orthorhombic MgHg$_{5}$S$_{6}$ (C222)
functional: r2SCAN meta-GGA
transverse acoustic velocity v$_{T}$ in polycrystalline form: 1.534 km/s
θ$_{D}$^el: 175.1 K

orthorhombic LaMg$_{5}$Ga$_{2}$ (Immm)
functional: rMS-RPBEl
density of states N(E) averaged over approximately E$_{F}$ ± 0.2 eV: 0.390 states/eV per atom

tetragonal Na$_{2}$SnBrI$_{3}$ (I4mm), at 3 GPa
functional: HSE06 hybrid DFT
a: 5.909 Å
c: 14.85 Å
density ρ: 4.005 g cm⁻³
average nearest-neighbor distance ⟨d$_{NN}$⟩: 2.800 Å
shortest Sn–neighbor distance in the first coordination shell: 2.750 Å
maximum first-shell bond length around tin: 3.057 Å

trigonal SnCd$_{3}$STe$_{3}$ (P3m1)
functional: SevenNet-0 (machine-learned potential)
mean atomic volume: 35 Å³ per atom

Co3Ni3Ge2Si2 (Cm)
functional: r2SCAN meta-GGA
formation enthalpy: -0.2 eV per atom

monoclinic NiGeF$_{4}$ (C2/c), at 3 GPa
functional: HISS
total magnetic moment per atom: 0.3 μB/atom

orthorhombic HfCoGe (Pnma)
functional: DFT (PBEsol)
mean atomic volume: 15 Å³ per atom

tetragonal Cs$_{2}$NaNbOF$_{5}$ (I4mm), +0.5% [110] uniaxial strain
functional: r2SCAN meta-GGA
density of states N(E) averaged over approximately E$_{F}$ ± 0.2 eV: 0.547 states/eV per atom
strain energy per atom: 0.002 meV per atom
axial stress under uniaxial loading (tensile positive): 0.233 GPa

tetragonal MgPd$_{5}$Cu$_{2}$ (I4/mmm)
functional: PET-MAD-S 1.6 (machine-learned potential)
mean atomic volume: 14 Å³ per atom

rhombohedral Pd$_{3}$Se$_{2}$ (R32)
functional: HSEsol
bulk modulus B$_{0}$: 109 GPa

KSnAs (P63mc), +2% biaxial strain in the (10-10) plane
functional: SCAN
mean atomic volume: 32 Å³ per atom
experiment: unstrained KSnAs (P63mc): volume 31.21 Å³/atom (diffraction)

triclinic C$_{4}$H$_{10}$Br$_{2}$CuN$_{10}$ (P$\bar{1}$), at 4 GPa
functional: HSEsol
hole conductivity effective mass (directional harmonic mean): 2.088 m_e
highest spin magnetic moment among all atomic sites: 0.653 μB

monoclinic Rb$_{4}$OsO$_{4}$ (C2/m)
functional: r2SCAN meta-GGA
formation enthalpy: -1.4 eV per atom

tetragonal ThCuPO (P4/nmm), (110) in-plane biaxial strain of -1%
functional: r2SCAN meta-GGA
density of states N(E) averaged over approximately E$_{F}$ ± 0.2 eV: 0.035 states/eV per atom
strain energy per atom: 2.599 meV per atom
average in-plane stress (σ$_{xx}$ + σ$_{yy}$)/2 (tensile > 0): -2.521 GPa

rhombohedral AuTaBr$_{6}$ (R$\bar{3}$), at 2 GPa
functional: PET-OMAD-S+D3(BJ) (machine-learned potential)
mean atomic volume: 25 Å³ per atom

trigonal Co$_{7}$Au$_{2}$ (P$\bar{3}$1m)
functional: DFT (PBEsol)
remark: without LO-TO splitting
ω$_{max}$(Γ): 301 cm⁻¹